Calculated properties

Within PBEsol, CrB-type TaB is found to have a V/N of 11.1 Å^3/atom. In the lab, TaB (Cmcm) shows a volume of 11.21 Å³/atom (diffraction).
CuNb4Sc (#123) was studied in PET-MAD-S 1.6 (machine-learned potential), where its V/N equals 17.7 Å^3/atom.
Within PET-OMat-S+D3(BJ) (machine-learned potential), Ba3SrNb2O9 (P-3m1) (+2.4% biaxial strain in the (0001) plane) is found to have a V/N of 16.2 Å^3/atom. Experimentally, unstrained Ba3SrNb2O9 (P63/mmc) has a volume of 16.33 Å³/atom (diffraction).
Within PBEsol, SnSr4GeO8 (#12) is found to have a V/N of 13.7 Å^3/atom.
HgCa3F8 (#221) was studied in PBEsol, where its V/N equals 13.5 Å^3/atom.
Within PBEsol, Cu4Hg2SiGeS8 (Pm) (-0.5% uniaxial strain along [100]) is found to have a V/N of 19.1 Å^3/atom.
Zn3HgSSe3 (#8) was studied in r²SCAN50+SOC, where its V/N equals 23.1 Å^3/atom.
SnLi2N2 (#164) was studied in PBEsol, where its V/N equals 10.0 Å^3/atom.